Computed values

MgBeMn2Te4 [#8], ε_[010] = +3%, uniaxial by HSE06 hybrid DFT -> orientationally averaged effective hole mass (harmonic average) 0.552 m_e, maximum spin magnetic moment on a single atom 4.494 μB
Pb4SrTe5 [R-3m], -1.6% biaxial strain in the (0001) plane by DFT (PBEsol) -> orientationally averaged effective hole mass (harmonic average) 0.158 m_e, E_strained − E_unstrained 3.261 meV per atom, mean in-plane stress σ∥ (positive = tensile) -0.958 GPa
C4H4N6S2 [C2/c], at 4 GPa by r²SCAN+D3(BJ) -> orientationally averaged effective hole mass (harmonic average) 2.104 m_e
orthorhombic Ba2In2O5, biaxial ε∥ = -1%, (001) plane by r2SCAN meta-GGA (remark: doubtful) -> orientationally averaged effective hole mass (harmonic average) 0.714 m_e
C16H30Si2 [#2], at a pressure of 1.5 GPa by r²SCAN+D4 -> orientationally averaged effective hole mass (harmonic average) 2.563 m_e
Bi2O2Se [I4/mmm], -0.75% uniaxial strain along [100] by LAK -> orientationally averaged effective hole mass (harmonic average) 0.557 m_e, E_strained − E_unstrained 0.464 meV per atom, σ (uniaxial, tension positive) -0.938 GPa; vs experiment: unstrained Bi2O2Se (I4/mmm): hole mass 0.3 m_e (single crystal, transverse, ARPES)
Cu2MnHfS4 [#121], (010) plane strained biaxially by +2%, remaining dimensions unchanged by DFT (PBEsol) (remark: doubtful) -> orientationally averaged effective hole mass (harmonic average) 1.195 m_e
Cu4ZnCdSi2S4Se4 [#1], ε_[010] = -1%, uniaxial by r2SCAN meta-GGA -> orientationally averaged effective hole mass (harmonic average) 0.486 m_e, E_strained − E_unstrained 0.593 meV per atom, σ (uniaxial, tension positive) -0.844 GPa
InAl3STe5 [#8], at a pressure of 1.5 GPa by rMS-RPBEl -> orientationally averaged effective hole mass (harmonic average) 0.492 m_e
Mg2NiO3 [#71] by r2SCAN meta-GGA (remark: doubtful) -> orientationally averaged effective hole mass (harmonic average) 1.660 m_e
SnGeSe2 [#31], ε_[100] = -0.5%, uniaxial by rev-vdW-DF2 -> orientationally averaged effective hole mass (harmonic average) 0.227 m_e, E_strained − E_unstrained 0.097 meV per atom, σ (uniaxial, tension positive) -0.232 GPa
MgPb3Se4 [#215] by DFT (PBEsol) -> orientationally averaged effective hole mass (harmonic average) 0.507 m_e